Within SevenNet-l3i5 (machine-learned potential), the hafnium zirconium sulfide HfZr₃S₈ (C2/m) (remark: doubtful: it relaxed to a cell whose proportions differ from the given one's by over 8%) is found to have a mean atomic volume of 20.4 Å3/atom. As measured, MnTe (P63/mmc) at ambient pressure has a = 4.116, c = 6.661 Å (polycrystal, 4 K, neutron powder diffraction). As measured, MnTe (hexagonal, P63/mmc) at ambient pressure has a density of 6 g/cm³ (298 K). Within GGA-PBEsol, the manganese telluride MnTe (P6₃/mmc) (P = 6 GPa) is found to have a lattice parameter along the a axis of 3.786 angstrom, a c-axis length of 5.894 angstrom, a D_calc of 8.285 g/cm³, a nearest-neighbor distance averaged over all atoms of 2.636 angstrom, a minimum first-shell coordination distance d_min of Mn of 2.636 angstrom and a longest center-to-vertex distance in the Mn coordination polyhedron of 2.947 angstrom. the indium aluminum oxide InAlO₃ (Pm3̄m) (P = 8 GPa) was studied in DFT-LDA, where its mean atomic volume equals 9.3 Å3/atom. When LiAlO2 (P41212) is measured, a = 5.169, c = 6.268 Å and the density is 2.55 g/cm³ (γ). Within GGA-PBEsol, γ-LiAlO₂ is found to have a lattice parameter along the a axis of 5.171 angstrom, a c-axis length of 6.258 angstrom, a D_calc of 2.617 g/cm³ and a nearest-neighbor distance averaged over all atoms of 1.806 angstrom. When Pd (Fm-3m) is measured, the shear modulus is 44.1 GPa (polycrystal, 293 K), the Young's modulus is 117 GPa (cold worked), the C11 is 227.1 GPa (cubic, single crystal) and the C12 is 176.1 GPa (fcc, 0 K). Within GGA-PBE, Pd (Fm3̄m) is found to have a density of states within about 0.2 eV of the Fermi energy of 2.230 states/eV per atom, a mean magnitude of the group velocity on the Fermi surface of 2.753 10⁵ m/s, a Hill shear modulus of 43.19 GPa, a VRH-averaged elastic modulus E of 119.3 GPa, a C11 of 200.1 GPa and a C12 of 151.6 GPa. When Au (Fm-3m) is measured, the shear modulus is 28.5 GPa (polycrystal, hard drawn), the Young's modulus is 80 GPa, the C11 is 186 GPa (single crystal, 298 K, adiabatic) and the C12 is 163.1 GPa (fcc, 298 K). Within rev-vdW-DF2, face-centered cubic Au is found to have a density of states within about 0.2 eV of the Fermi energy of 0.291 states/eV per atom, a mean magnitude of the group velocity on the Fermi surface of 13.18 10⁵ m/s, a Hill shear modulus of 22.07 GPa, a VRH-averaged elastic modulus E of 63.28 GPa, a C11 of 175.3 GPa and a C12 of 151.3 GPa. When BN (P63/mmc) is measured, the band gap is 6.4 eV (hexagonal, approximate). h-BN was studied in GW (G0W0@PBE), where its calculated bandgap energy equals 4.87 eV. Within revTPSS, MnP-type PdSi (Pnma) is found to have a density of states within about 0.4 eV of the Fermi energy of 0.274 states/eV per atom. Within MACE-MPA-0+D3(BJ) (machine-learned potential), a 2D sheet of SnPtSe₂S₂ (+1.5% in-plane biaxial strain) (remark: without LO-TO splitting) is found to have a maximum zone-center phonon frequency (no LO-TO splitting) of 308 cm⁻¹. Mn₃SO₆ (R3̄) was studied in GGA-PBE (remark: not the ground state), where its mean atomic volume equals 10.8 Å3/atom. Within DFT-LDA, Ta2O5 (Cmmm) (+2% uniaxial strain along [010]) is found to have a lowest Γ-point phonon frequency excluding acoustic modes (imaginary reported as negative) of 34.30 cm⁻¹. the titanium molybdenum nitride TiMo₃N₄ (P6̄m2) (+0.75% biaxial strain parallel to (0001)) was studied in GGA-PBE, where its density of states within about 0.2 eV of the Fermi energy equals 0.474 states/eV per atom, its ΔE vs. the undeformed cell equals 2.097 meV atom⁻¹ and its mean in-plane stress σ_∥ (positive = tensile) equals 4.569 GPa. B1 ScN (-1.5% biaxial strain parallel to (001)) was studied in GGA-PBEsol, where its lowest Γ-point phonon frequency excluding acoustic modes (imaginary reported as negative) equals 270.7 cm⁻¹. Within PET-OMAD-S (machine-learned potential), Li₂PtCd intermetallic (F4̄3m) is found to have a lowest Γ-point phonon frequency excluding acoustic modes (imaginary reported as negative) of 130.6 cm⁻¹. As measured, Sb (R-3m) has a volume of 30.14 Å³/atom (diffraction). Within MACE-MPA-0 (machine-learned potential), Sb (P4/mmm) is found to have a mean atomic volume of 30.0 Å3/atom. Within SevenNet-l3i5 (machine-learned potential), PtNiGe2 (Pmc21) is found to have a mean atomic volume of 15.2 Å3/atom. GeSn₂N₄ (P2₁/m) (ε_[001] = +1%, uniaxial) was studied in MACE-MPA-0 (machine-learned potential), where its ΔE vs. the undeformed cell equals 0.504 meV atom⁻¹ and its stress along the uniaxial loading direction (positive for tension) equals 1.053 GPa. TiPdZn₂ intermetallic (Fm3̄m) (ε_[110] = +2.4%, uniaxial) was studied in GGA-PBEsol, where its density of states within about 0.2 eV of the Fermi energy equals 0.508 states/eV per atom, its mean magnitude of the group velocity on the Fermi surface equals 3.078 10⁵ m/s, its ΔE vs. the undeformed cell equals 2.941 meV atom⁻¹ and its stress along the uniaxial loading direction (positive for tension) equals 2.942 GPa. the scandium gallium oxide ScGaO₃ (C2/m) ([001], [010] shear strain component = +1.12%) was studied in GGA-PBEsol, where its electron effective mass equals 0.43 m₀. Measurements on Ge3N4 (P31c) find a = 8.196, c = 5.93 Å (α) and a density of 5.25 g/cm³ (α). alpha-Ge₃N₄ was studied in GGA-PBEsol, where its lattice parameter along the a axis equals 8.224 angstrom, its c-axis length equals 5.947 angstrom, its D_calc equals 5.223 g/cm³, its nearest-neighbor distance averaged over all atoms equals 1.834 angstrom, its minimum first-shell coordination distance d_min of N equals 1.827 angstrom and its longest center-to-vertex distance in the N coordination polyhedron equals 1.851 angstrom. Within HSE06@PBE, the barium lead hafnium oxide BaPbHf₂O₆ (Cm) is found to have a calculated bandgap energy of 5.13 eV. In the lab, Ba2BiTaO6 (R-3) shows a band gap of 3.2 eV (film, 40 nm, optical absorption). Within HSE06@PBE, the barium bismuth tantalum oxide Ba₂BiTaO₆ (C2/m) is found to have a calculated direct gap E_g,dir of 3.763 eV. Measurements on unstrained GdTaO4 (C2/c) find a saturation moment per atom of 1.147 μB (powder, saturating magnetisation at 2 K and 9 T). Within GGA-PBEsol, M'-GdTaO₄ (+1% biaxial strain parallel to (001)) is found to have a magnetization M of 1.17 Bohr magnetons per atom. A 2D sheet of W₃S₄Se₂ (uniaxial ε = +3% along the shortest lattice translation) was studied in GGA-PBE (remark: doubtful), where its ionization potential (IP) equals 5.14 eV.